First-principles data

Formula & Symmetry & Functional & Remark & Result & measured \\
\hline
olivine-type Mg2GeSe4 & - & r²SCAN & - & κL along a at 300 K (BTE, r2SCAN) 1.90 W/m-K; lattice thermal conductivity along the b axis at 300 K (BTE, r2SCAN) 2.62 W/m-K; κL,c(300 K) from DFT (r2SCAN) + phonon BTE 3.74 W/m-K; κ-weighted median phonon MFP (r2SCAN, BTE, 300 K) 37.9 nm; average lattice thermal conductivity κL at 300 K without isotope scattering (Boltzmann transport equation, r2SCAN) 2.80 W/m-K; 4ph scattering rate Γ_4ph normalised by the total rate for heat-carrying modes at 300 K (BTE with r2SCAN force constants) 5.8 % & - \\
Cu2AlSe3 & Cc & r²SCAN & without scattering by electrons; metallic, and in good metals electrons carry most of the heat; the lattice part leaves out scattering by electrons, so may be too high & κL along a at 300 K (BTE, r2SCAN) 8.12 W/m-K; lattice thermal conductivity along the b axis at 300 K (BTE, r2SCAN) 7.62 W/m-K; κL,c(300 K) from DFT (r2SCAN) + phonon BTE 8.67 W/m-K; average lattice thermal conductivity κL at 300 K without isotope scattering (Boltzmann transport equation, r2SCAN) 8.15 W/m-K; maximum directional lattice thermal conductivity at 300 K from the Boltzmann transport equation with r2SCAN 8.74 W/m-K & - \\
graţianite (Bi2MnS4) & - & r2SCAN+rVV10 & without scattering by spins & κL along a at 300 K (BTE, r2SCAN) 1.33 W/m-K; lattice thermal conductivity along the b axis at 300 K (BTE, r2SCAN) 2.06 W/m-K; κL,c(300 K) from DFT (r2SCAN) + phonon BTE 0.92 W/m-K; average lattice thermal conductivity κL at 300 K without isotope scattering (Boltzmann transport equation, r2SCAN) 1.43 W/m-K; maximum directional lattice thermal conductivity at 300 K from the Boltzmann transport equation with r2SCAN 2.06 W/m-K & - \\
GaSiAs & Imm2 & r2SCAN+rVV10 & - & κL along a at 300 K (BTE, r2SCAN) 40.01 W/m-K; lattice thermal conductivity along the b axis at 300 K (BTE, r2SCAN) 31.62 W/m-K; κL,c(300 K) from DFT (r2SCAN) + phonon BTE 32.69 W/m-K; κ-weighted median phonon MFP (r2SCAN, BTE, 300 K) 217.6 nm; average lattice thermal conductivity κL at 300 K without isotope scattering (Boltzmann transport equation, r2SCAN) 35.81 W/m-K; 4ph scattering rate Γ_4ph normalised by the total rate for heat-carrying modes at 300 K (BTE with r2SCAN force constants) 8.3 % & - \\
orthorhombic Li4Sc2O5 & Cmmm & r²SCAN & - & κL along a at 300 K (BTE, r2SCAN) 6.74 W/m-K; lattice thermal conductivity along the b axis at 300 K (BTE, r2SCAN) 5.75 W/m-K; κL,c(300 K) from DFT (r2SCAN) + phonon BTE 6.74 W/m-K; κ-weighted median phonon MFP (r2SCAN, BTE, 300 K) 50.2 nm; average lattice thermal conductivity κL at 300 K without isotope scattering (Boltzmann transport equation, r2SCAN) 6.44 W/m-K; 4ph scattering rate Γ_4ph normalised by the total rate for heat-carrying modes at 300 K (BTE with r2SCAN force constants) 14.9 % & - \\
tetragonal Cu2MgSnTe4 & I-42m & r2SCAN+rVV10 & - & κL along a at 300 K (BTE, r2SCAN) 6.46 W/m-K; lattice thermal conductivity along the b axis at 300 K (BTE, r2SCAN) 6.46 W/m-K; κL,c(300 K) from DFT (r2SCAN) + phonon BTE 5.08 W/m-K; κ-weighted median phonon MFP (r2SCAN, BTE, 300 K) 109.2 nm; average lattice thermal conductivity κL at 300 K without isotope scattering (Boltzmann transport equation, r2SCAN) 6.11 W/m-K; 4ph scattering rate Γ_4ph normalised by the total rate for heat-carrying modes at 300 K (BTE with r2SCAN force constants) 17.9 % & - \\
orthorhombic Cu3TaTe2S2 & Cmm2 & r²SCAN & - & κL along a at 300 K (BTE, r2SCAN) 5.05 W/m-K; lattice thermal conductivity along the b axis at 300 K (BTE, r2SCAN) 4.79 W/m-K; κL,c(300 K) from DFT (r2SCAN) + phonon BTE 4.26 W/m-K; κ-weighted median phonon MFP (r2SCAN, BTE, 300 K) 69.8 nm; average lattice thermal conductivity κL at 300 K without isotope scattering (Boltzmann transport equation, r2SCAN) 4.77 W/m-K; four-phonon contribution to the total scattering rate of heat-carrying phonons at 300 K (r2SCAN) 10.1 % & - \\
triclinic ZnIn3AsSe4 & P1 & r2SCAN+rVV10 & - & κL along a at 300 K (BTE, r2SCAN) 4.38 W/m-K; lattice thermal conductivity along the b axis at 300 K (BTE, r2SCAN) 5.00 W/m-K; κL,c(300 K) from DFT (r2SCAN) + phonon BTE 5.08 W/m-K; κ-weighted median phonon MFP (r2SCAN, BTE, 300 K) 103.0 nm; average lattice thermal conductivity κL at 300 K without isotope scattering (Boltzmann transport equation, r2SCAN) 4.94 W/m-K; 4ph scattering rate Γ_4ph normalised by the total rate for heat-carrying modes at 300 K (BTE with r2SCAN force constants) 9.3 % & - \\
Nd3GdAl4O12 & Pm & r²SCAN & without scattering by spins & κL along a at 300 K (BTE, r2SCAN) 7.20 W/m-K; lattice thermal conductivity along the b axis at 300 K (BTE, r2SCAN) 5.69 W/m-K; κL,c(300 K) from DFT (r2SCAN) + phonon BTE 7.40 W/m-K; average lattice thermal conductivity κL at 300 K without isotope scattering (Boltzmann transport equation, r2SCAN) 6.79 W/m-K; maximum directional lattice thermal conductivity at 300 K from the Boltzmann transport equation with r2SCAN 7.40 W/m-K & - \\
orthorhombic MgB4 & Pnma & r²SCAN & - & κL along a at 300 K (BTE, r2SCAN) 10.03 W/m-K; lattice thermal conductivity along the b axis at 300 K (BTE, r2SCAN) 16.83 W/m-K; κL,c(300 K) from DFT (r2SCAN) + phonon BTE 12.07 W/m-K; κ-weighted median phonon MFP (r2SCAN, BTE, 300 K) 22.7 nm; average lattice thermal conductivity κL at 300 K without isotope scattering (Boltzmann transport equation, r2SCAN) 14.09 W/m-K; 4ph scattering rate Γ_4ph normalised by the total rate for heat-carrying modes at 300 K (BTE with r2SCAN force constants) 10.2 % & - \\
CuGaSeS & I212121 & r²SCAN & - & κL along a at 300 K (BTE, r2SCAN) 6.92 W/m-K; lattice thermal conductivity along the b axis at 300 K (BTE, r2SCAN) 7.28 W/m-K; κL,c(300 K) from DFT (r2SCAN) + phonon BTE 7.13 W/m-K; κ-weighted median phonon MFP (r2SCAN, BTE, 300 K) 170.3 nm; average lattice thermal conductivity κL at 300 K without isotope scattering (Boltzmann transport equation, r2SCAN) 7.17 W/m-K; 4ph scattering rate Γ_4ph normalised by the total rate for heat-carrying modes at 300 K (BTE with r2SCAN force constants) 12.7 % & - \\
ullmannite-type IrSbSe & - & r2SCAN+rVV10 & - & κL along a at 300 K (BTE, r2SCAN) 18.06 W/m-K; lattice thermal conductivity along the b axis at 300 K (BTE, r2SCAN) 18.06 W/m-K; κL,c(300 K) from DFT (r2SCAN) + phonon BTE 18.06 W/m-K; κ-weighted median phonon MFP (r2SCAN, BTE, 300 K) 144.4 nm; average lattice thermal conductivity κL at 300 K without isotope scattering (Boltzmann transport equation, r2SCAN) 18.46 W/m-K; 4ph scattering rate Γ_4ph normalised by the total rate for heat-carrying modes at 300 K (BTE with r2SCAN force constants) 1.9 % & - \\
monoclinic Gd2MoO6 & - & r²SCAN & without scattering by spins & κL along a at 300 K (BTE, r2SCAN) 2.43 W/m-K; lattice thermal conductivity along the b axis at 300 K (BTE, r2SCAN) 2.30 W/m-K; κL,c(300 K) from DFT (r2SCAN) + phonon BTE 3.15 W/m-K; average lattice thermal conductivity κL at 300 K without isotope scattering (Boltzmann transport equation, r2SCAN) 2.65 W/m-K; maximum directional lattice thermal conductivity at 300 K from the Boltzmann transport equation with r2SCAN 3.21 W/m-K & - \\
Zn2WO4(SeO3) & P21 & r²SCAN & - & κL along a at 300 K (BTE, r2SCAN) 1.33 W/m-K; lattice thermal conductivity along the b axis at 300 K (BTE, r2SCAN) 1.05 W/m-K; κL,c(300 K) from DFT (r2SCAN) + phonon BTE 1.01 W/m-K; κ-weighted median phonon MFP (r2SCAN, BTE, 300 K) 13.9 nm; average lattice thermal conductivity κL at 300 K without isotope scattering (Boltzmann transport equation, r2SCAN) 1.13 W/m-K; 4ph scattering rate Γ_4ph normalised by the total rate for heat-carrying modes at 300 K (BTE with r2SCAN force constants) 24.0 % & - \\
orthorhombic Li2GeO3 & Cmc2_1 & r²SCAN & - & κL along a at 300 K (BTE, r2SCAN) 9.86 W/m-K; lattice thermal conductivity along the b axis at 300 K (BTE, r2SCAN) 12.05 W/m-K; κL,c(300 K) from DFT (r2SCAN) + phonon BTE 17.20 W/m-K; κ-weighted median phonon MFP (r2SCAN, BTE, 300 K) 50.0 nm; average lattice thermal conductivity κL at 300 K without isotope scattering (Boltzmann transport equation, r2SCAN) 13.37 W/m-K; 4ph scattering rate Γ_4ph normalised by the total rate for heat-carrying modes at 300 K (BTE with r2SCAN force constants) 6.0 % & - \\
trigonal GaGeO3 & P-31m & r²SCAN & - & κL along a at 300 K (BTE, r2SCAN) 30.02 W/m-K; lattice thermal conductivity along the b axis at 300 K (BTE, r2SCAN) 30.02 W/m-K; κL,c(300 K) from DFT (r2SCAN) + phonon BTE 20.09 W/m-K; κ-weighted median phonon MFP (r2SCAN, BTE, 300 K) 184.5 nm; average lattice thermal conductivity κL at 300 K without isotope scattering (Boltzmann transport equation, r2SCAN) 27.24 W/m-K; 4ph scattering rate Γ_4ph normalised by the total rate for heat-carrying modes at 300 K (BTE with r2SCAN force constants) 3.0 % & - \\
monoclinic CuMnGaS3 & Cm & r²SCAN & without scattering by spins & κL along a at 300 K (BTE, r2SCAN) 7.05 W/m-K; lattice thermal conductivity along the b axis at 300 K (BTE, r2SCAN) 8.55 W/m-K; κL,c(300 K) from DFT (r2SCAN) + phonon BTE 7.15 W/m-K; average lattice thermal conductivity κL at 300 K without isotope scattering (Boltzmann transport equation, r2SCAN) 7.71 W/m-K; maximum directional lattice thermal conductivity at 300 K from the Boltzmann transport equation with r2SCAN 8.55 W/m-K & - \\
monoclinic ordered CdGeAs0.5P1.5 & C2 & r²SCAN & - & κL along a at 300 K (BTE, r2SCAN) 10.41 W/m-K; lattice thermal conductivity along the b axis at 300 K (BTE, r2SCAN) 9.84 W/m-K; κL,c(300 K) from DFT (r2SCAN) + phonon BTE 11.07 W/m-K; κ-weighted median phonon MFP (r2SCAN, BTE, 300 K) 310.8 nm; average lattice thermal conductivity κL at 300 K without isotope scattering (Boltzmann transport equation, r2SCAN) 10.76 W/m-K; 4ph scattering rate Γ_4ph normalised by the total rate for heat-carrying modes at 300 K (BTE with r2SCAN force constants) 11.0 % & - \\
tetragonal AgCd2GaO4 & I-42m & r²SCAN & without scattering by electrons & κL along a at 300 K (BTE, r2SCAN) 1.24 W/m-K; lattice thermal conductivity along the b axis at 300 K (BTE, r2SCAN) 1.24 W/m-K; κL,c(300 K) from DFT (r2SCAN) + phonon BTE 1.07 W/m-K; average lattice thermal conductivity κL at 300 K without isotope scattering (Boltzmann transport equation, r2SCAN) 1.19 W/m-K; maximum directional lattice thermal conductivity at 300 K from the Boltzmann transport equation with r2SCAN 1.24 W/m-K & - \\
wollastonite (CaSiO3) & P-1 & r²SCAN & - & κL along a at 300 K (BTE, r2SCAN) 4.46 W/m-K; lattice thermal conductivity along the b axis at 300 K (BTE, r2SCAN) 5.73 W/m-K; κL,c(300 K) from DFT (r2SCAN) + phonon BTE 3.65 W/m-K; κ-weighted median phonon MFP (r2SCAN, BTE, 300 K) 38.5 nm; average lattice thermal conductivity κL at 300 K without isotope scattering (Boltzmann transport equation, r2SCAN) 4.64 W/m-K; 4ph scattering rate Γ_4ph normalised by the total rate for heat-carrying modes at 300 K (BTE with r2SCAN force constants) 9.3 % & thermal conductivity 4.03 W/(m K) (wollastonite, polycrystal, 298 K), thermal conductivity 2.6 W/(m K) (wollastonite, ceramic) \\
monoclinic Nd2C2S & C2/c & r²SCAN & without scattering by electrons; metallic, and in good metals electrons carry most of the heat; the lattice part leaves out scattering by electrons, so may be too high & κL along a at 300 K (BTE, r2SCAN) 4.18 W/m-K; lattice thermal conductivity along the b axis at 300 K (BTE, r2SCAN) 5.53 W/m-K; κL,c(300 K) from DFT (r2SCAN) + phonon BTE 4.66 W/m-K; average lattice thermal conductivity κL at 300 K without isotope scattering (Boltzmann transport equation, r2SCAN) 5.05 W/m-K; maximum directional lattice thermal conductivity at 300 K from the Boltzmann transport equation with r2SCAN 5.53 W/m-K & - \\
tetragonal Li2SrGeTe4 & I-42m & r2SCAN+rVV10 & - & κL along a at 300 K (BTE, r2SCAN) 1.38 W/m-K; lattice thermal conductivity along the b axis at 300 K (BTE, r2SCAN) 1.38 W/m-K; κL,c(300 K) from DFT (r2SCAN) + phonon BTE 1.12 W/m-K; κ-weighted median phonon MFP (r2SCAN, BTE, 300 K) 15.3 nm; average lattice thermal conductivity κL at 300 K without isotope scattering (Boltzmann transport equation, r2SCAN) 1.32 W/m-K; 4ph scattering rate Γ_4ph normalised by the total rate for heat-carrying modes at 300 K (BTE with r2SCAN force constants) 11.8 % & - \\
tetragonal Ga2GeTe & I-42d & r2SCAN+rVV10 & - & κL along a at 300 K (BTE, r2SCAN) 11.06 W/m-K; lattice thermal conductivity along the b axis at 300 K (BTE, r2SCAN) 11.06 W/m-K; κL,c(300 K) from DFT (r2SCAN) + phonon BTE 9.57 W/m-K; κ-weighted median phonon MFP (r2SCAN, BTE, 300 K) 91.2 nm; average lattice thermal conductivity κL at 300 K without isotope scattering (Boltzmann transport equation, r2SCAN) 10.89 W/m-K; 4ph scattering rate Γ_4ph normalised by the total rate for heat-carrying modes at 300 K (BTE with r2SCAN force constants) 11.0 % & - \\
tetragonal ordered Mg0.5Cd0.5Te & P-4m2 & r2SCAN+rVV10 & - & κL along a at 300 K (BTE, r2SCAN) 5.51 W/m-K; lattice thermal conductivity along the b axis at 300 K (BTE, r2SCAN) 5.51 W/m-K; κL,c(300 K) from DFT (r2SCAN) + phonon BTE 4.85 W/m-K; κ-weighted median phonon MFP (r2SCAN, BTE, 300 K) 110.6 nm; average lattice thermal conductivity κL at 300 K without isotope scattering (Boltzmann transport equation, r2SCAN) 5.40 W/m-K; 4ph scattering rate Γ_4ph normalised by the total rate for heat-carrying modes at 300 K (BTE with r2SCAN force constants) 24.0 % & - \\
Cs3LaSb2O6 & P-3m1 & r2SCAN+rVV10 & - & κL along a at 300 K (BTE, r2SCAN) 2.41 W/m-K; lattice thermal conductivity along the b axis at 300 K (BTE, r2SCAN) 2.41 W/m-K; κL,c(300 K) from DFT (r2SCAN) + phonon BTE 1.20 W/m-K; κ-weighted median phonon MFP (r2SCAN, BTE, 300 K) 34.4 nm; average lattice thermal conductivity κL at 300 K without isotope scattering (Boltzmann transport equation, r2SCAN) 2.01 W/m-K; 4ph scattering rate Γ_4ph normalised by the total rate for heat-carrying modes at 300 K (BTE with r2SCAN force constants) 10.3 % & - \\
triclinic Sr2La2MgZr3O12 & P1 & r²SCAN & - & κL along a at 300 K (BTE, r2SCAN) 2.75 W/m-K; lattice thermal conductivity along the b axis at 300 K (BTE, r2SCAN) 3.16 W/m-K; κL,c(300 K) from DFT (r2SCAN) + phonon BTE 3.21 W/m-K; κ-weighted median phonon MFP (r2SCAN, BTE, 300 K) 50.6 nm; average lattice thermal conductivity κL at 300 K without isotope scattering (Boltzmann transport equation, r2SCAN) 3.05 W/m-K; 4ph scattering rate Γ_4ph normalised by the total rate for heat-carrying modes at 300 K (BTE with r2SCAN force constants) 7.0 % & - \\
CdZn2S3 & Cc & r²SCAN & - & κL along a at 300 K (BTE, r2SCAN) 11.25 W/m-K; lattice thermal conductivity along the b axis at 300 K (BTE, r2SCAN) 9.96 W/m-K; κL,c(300 K) from DFT (r2SCAN) + phonon BTE 10.86 W/m-K; κ-weighted median phonon MFP (r2SCAN, BTE, 300 K) 233.5 nm; average lattice thermal conductivity κL at 300 K without isotope scattering (Boltzmann transport equation, r2SCAN) 10.98 W/m-K; 4ph scattering rate Γ_4ph normalised by the total rate for heat-carrying modes at 300 K (BTE with r2SCAN force constants) 16.5 % & - \\
β-Y2Si2O7 & C2/m & r²SCAN & - & κL along a at 300 K (BTE, r2SCAN) 10.05 W/m-K; lattice thermal conductivity along the b axis at 300 K (BTE, r2SCAN) 6.04 W/m-K; κL,c(300 K) from DFT (r2SCAN) + phonon BTE 7.96 W/m-K; κ-weighted median phonon MFP (r2SCAN, BTE, 300 K) 32.5 nm; average lattice thermal conductivity κL at 300 K without isotope scattering (Boltzmann transport equation, r2SCAN) 8.05 W/m-K; 4ph scattering rate Γ_4ph normalised by the total rate for heat-carrying modes at 300 K (BTE with r2SCAN force constants) 16.8 % & thermal conductivity 6.5 W/(m K) (polycrystal, 295 K, TDTR on single grains), thermal conductivity 5.4 W/(m K) (295 K) \\
wurtzite MgTe & P6_3mc & r²SCAN & - & κL along a at 300 K (BTE, r2SCAN) 15.12 W/m-K; lattice thermal conductivity along the b axis at 300 K (BTE, r2SCAN) 15.12 W/m-K; κL,c(300 K) from DFT (r2SCAN) + phonon BTE 18.44 W/m-K; κ-weighted median phonon MFP (r2SCAN, BTE, 300 K) 113.9 nm; average lattice thermal conductivity κL at 300 K without isotope scattering (Boltzmann transport equation, r2SCAN) 17.11 W/m-K; four-phonon contribution to the total scattering rate of heat-carrying phonons at 300 K (r2SCAN) 20.8 % & - \\
Na5YO4 & Immm & r²SCAN & - & κL along a at 300 K (BTE, r2SCAN) 6.99 W/m-K; lattice thermal conductivity along the b axis at 300 K (BTE, r2SCAN) 3.53 W/m-K; κL,c(300 K) from DFT (r2SCAN) + phonon BTE 3.38 W/m-K; κ-weighted median phonon MFP (r2SCAN, BTE, 300 K) 20.6 nm; average lattice thermal conductivity κL at 300 K without isotope scattering (Boltzmann transport equation, r2SCAN) 4.63 W/m-K; four-phonon contribution to the total scattering rate of heat-carrying phonons at 300 K (r2SCAN) 8.1 % & - \\
tetragonal Cd2GeO4 & P4_322 & r²SCAN & - & κL along a at 300 K (BTE, r2SCAN) 6.30 W/m-K; lattice thermal conductivity along the b axis at 300 K (BTE, r2SCAN) 6.30 W/m-K; κL,c(300 K) from DFT (r2SCAN) + phonon BTE 6.39 W/m-K; κ-weighted median phonon MFP (r2SCAN, BTE, 300 K) 121.1 nm; average lattice thermal conductivity κL at 300 K without isotope scattering (Boltzmann transport equation, r2SCAN) 6.40 W/m-K; 4ph scattering rate Γ_4ph normalised by the total rate for heat-carrying modes at 300 K (BTE with r2SCAN force constants) 4.1 % & - \\
tetragonal AgIn2PS2 & I-4m2 & r2SCAN+rVV10 & - & κL along a at 300 K (BTE, r2SCAN) 1.97 W/m-K; lattice thermal conductivity along the b axis at 300 K (BTE, r2SCAN) 1.97 W/m-K; κL,c(300 K) from DFT (r2SCAN) + phonon BTE 0.60 W/m-K; κ-weighted median phonon MFP (r2SCAN, BTE, 300 K) 7.9 nm; average lattice thermal conductivity κL at 300 K without isotope scattering (Boltzmann transport equation, r2SCAN) 1.52 W/m-K; 4ph scattering rate Γ_4ph normalised by the total rate for heat-carrying modes at 300 K (BTE with r2SCAN force constants) 36.3 % & - \\